According to RPBE, Mg$_4$Sn$_2$SiGeN$_8$ in P1, no. 1 (remark: doubtful: it includes the strain energy of another functional's geometry) has a heat of formation of -0.37 eV per atom.
According to DFT-PBE, Li$_2$PtSb in F$\bar{4}$3m, no. 216 (in the Li$_2$PtGa lattice) has an electronic density of states near the Fermi level (within about 0.2 eV) of 0.252 states/eV per atom and a mean Fermi speed of 9.292 10⁵ m/s.
At the GLLB-SC level, HfZrTi2O8 in C222 (-2% biaxial strain in the (100) plane) (remark: doubtful) shows an electron effective mass of 1.01 m_0.
Measurements on GaP (F-43m) find a volume of 20.24 Å³/atom (diffraction). At the rev-vdW-DF2 level, GaP in P6$_3$/mmc, no. 194 shows a V/N of 24.7 A^3/atom.
According to DFT-PBEsol, GeSi3O8 in C2 (-0.8% uniaxial strain along [010]) has an electron effective mass of 0.60 m_0.
At the DFT-PBEsol level, PdNi$_3$In$_2$ in P$\bar{6}$m2, no. 187 shows an electronic density of states near the Fermi level (within about 0.2 eV) of 0.861 states/eV per atom.
According to DFT-HSE06, OsRuAs$_4$ in P2/m, no. 10 (under uniaxial strain of +1.5% in the [001] direction, other dimensions fixed) (remark: doubtful: the step to a band edge, which was taken from another method's bands, may not hold here) has a calculated bandgap energy of 1.14 eV.
At the HSE06@PBE level, ordered Hf$_{0.25}$Zr$_{0.75}$O$_2$ in P$\bar{4}$m2, no. 115 shows a calculated direct gap E$_g$,dir of 6.148 eV.
As measured, MgWO4 (wolframite, P2/c) has a band gap of 4.06 eV (direct, optical absorption). According to DFT-HSE06, MgWO$_4$ in I4$_1$/amd, no. 141 has a calculated direct gap E$_g$,dir of 5.764 eV.
According to DFT-r2SCAN, ordered Hf$_{0.75}$Ti$_{0.25}$N in Pm$\bar{3}$m, no. 221 has a V/N of 11.1 A^3/atom.
According to DFT-PBE, ilmenite-type NaNbO3 in R-3 (+2% uniaxial strain along [11-20], other dimensions held) has a mean nearest-neighbour distance of 2.002 angstrom, a d$_{min}$(O–first shell) of 1.899 angstrom and a maximum first-shell O–neighbour separation r$_{max}$ of 1.907 angstrom.
According to DFT-r2SCAN, Ba$_2$DyCoO$_5$ in P2$_1$, no. 4 (remark: 4f levels left out) has a calculated band gap on the k-point mesh, which may exceed the true gap (0 if below 0.1 eV) of 0.86 eV.
At the DFT-PBEsol level, HfZr3Nb2N6 in P3m1 shows a V/N of 11.3 A^3/atom.
At the SevenNet-l3i5 (machine-learned potential) level, Hf$_4$TiCN$_4$ in R3m, no. 160 shows a bulk modulus K of 243 GPa.
Experiment gives ZnTe (cubic ZnS type, F-43m) a bulk modulus of 51 GPa (mean cation polyhedral modulus, equals crystal's by symmetry). According to DFT-PBEsol, ZnTe in P6$_4$22, no. 181 has a bulk modulus K of 57 GPa.
According to DFT-PBEsol, Li2NbBiO6 in R3 (-2.4% uniaxial strain along [1-100]) has a strain energy E$_s$ of 2.445 meV atom⁻¹ and a uniaxial stress σ (positive in tension) of -2.590 GPa.
According to DFT-PBE, ordered Nb$_{0.5}$Ta$_{0.5}$N in P$\bar{6}$m2, no. 187 has a V/N of 10.7 A^3/atom.
At the DFT (LDA) level, InBPAs in P3m1, no. 156 ((10$\bar{1}$0) plane strained biaxially by -1.6%) shows an electronic density of states near the Fermi level (within about 0.2 eV) of 0.081 states/eV per atom, a strain energy E$_s$ of 6.447 meV atom⁻¹ and a direction-averaged in-plane stress σ$_{ip}$ (positive for tension) of -3.455 GPa.
According to HSE06@PBE, ordered Ge$_{0.5}$Si$_{0.5}$O$_2$ in Cmmm, no. 65 has a calculated bandgap energy of 4.63 eV.
At the DFT-r2SCAN level, In$_2$O$_3$ in C2/m, no. 12 ((100) plane strained biaxially by +2%) shows a maximum first-shell In–neighbour separation r$_{max}$ of 2.366 angstrom and an out-of-plane strain ε$_⊥$ for the (100) orientation of -1.760 %.
At the GLLB-SC level, a sheet of In6TeSSe4 shows a calculated direct gap E$_g$,dir of 2.576 eV.
At the PET-OMAD-S (machine-learned potential) level, ZnHg5Te6 in P31m shows a bulk modulus K of 43 GPa.
According to DFT-PBEsol, Sr$_2$RuGeO$_6$ in I4/m, no. 87 has a density of 6.390 g/cm³, a mean nearest-neighbour distance of 2.039 angstrom, an a of 5.430 angstrom, a cell length c of 7.843 angstrom and a ⟨d$_{NN}$⟩ (Ge site, 6-fold coordination) of 1.903 angstrom.
According to DFT (LDA), NiAs-type RhTe has a calculated bandgap energy of 0.00 eV.
At the rev-vdW-DF2 level, SnSSe in P3m1, no. 156 (P3m1-ordered, unlike-pair fraction 10%) shows an E$_{rel}$ (reference: P3m1 ordering, 20% unlike pairs) of 0.023 meV atom⁻¹.
At the rVV10 level, PdSeS in P21/c (-1% uniaxial strain along [001]) shows a strain energy E$_s$ of 0.122 meV atom⁻¹ and a uniaxial stress σ (positive in tension) of -0.174 GPa.
At the PET-MAD-S 1.6 (machine-learned potential) level, WGeSi in I4mm, no. 107 shows a V/N of 14.2 A^3/atom.
At the PET-OMat-S (machine-learned potential) level, Hf2Au in I4/mmm (+3% biaxial strain in the (001) plane) shows a strain energy E$_s$ of 12.88 meV atom⁻¹ and a direction-averaged in-plane stress σ$_{ip}$ (positive for tension) of 3.187 GPa.
According to MACE-MPA-0 (machine-learned potential), a 2D form of ordered ZrSe$_{1.5}$S$_{0.5}$ (-3% in-plane biaxial strain) has a strain energy E$_s$ of 18.57 meV atom⁻¹ and an avg. in-plane σ$_{2D}$ (tension > 0) of -2.557 N/m.
At the DFT-PBE level, InAl$_2$ in I4/mmm, no. 139 (remark: doubtful) shows a mean Fermi speed of 11.46 10⁵ m/s.
At the r2SCAN+rVV10 level, CuAlNBr in R3m, no. 160 shows an electronic density of states near the Fermi level (within about 0.2 eV) of 0.353 states/eV per atom and a mean Fermi speed of 3.318 10⁵ m/s.
At the PBE+rVV10L level, InWO$_3$ in Pm$\bar{3}$m, no. 221 (uniaxial strain ∥ [001]: +1.5%) shows a V/N of 12.9 A^3/atom.